Simulation summary

Q: What does r²SCANh give for In₆S₇ (P2₁/m) (on the r2SCAN structure)?
A: The theoretical band-gap energy is 0.89 eV.
When In6S7 (P21/m) is measured, the band gap is 0.75 eV (intrinsic dark conductivity).

Q: What does GGA-PBEsol give for CaCuP2O7 (P21/c) (remark: in its own antiferromagnetic order)?
A: The magnetic moment is 0.00 μB/atom.

Task: estimate the GGA-PBEsol result for B1 BaO.
Answer: polycrystalline shear modulus G 37.6 GPa, polycrystalline elastic modulus E 97.2 GPa, orientation-averaged Poisson's ratio 0.292, second-order elastic constant C11 136 GPa, second-order elastic constant C12 49.2 GPa and second-order elastic constant C13 49.2 GPa
Experimentally, it has a shear modulus of 36.79 GPa (rock salt, 296 K, adiabatic, Hill average of single-crystal constants, ultrasonic pulse), a Poisson's ratio of 0.256 (rock salt, single crystal, 298 K, Hill average from single-crystal constants, ultrasonic pulse), a C11 of 126.14 GPa (rock salt, 298 K) and a C12 of 50 GPa (experimental value quoted from Madelung's handbook).

Q: What does r²SCAN+rVV10 with independent particles and G0W0's gap give for chalcopyrite AgGaTe₂ (on the r2SCAN+rVV10 structure) (remark: at long wavelengths)?
A: The refractive index is 2.98 and the optical birefringence is 0.00544.
Experiment gives it a refractive index of 3 (infrared refractive index) and a size of the birefringence of 0.038 (at 1300 nm).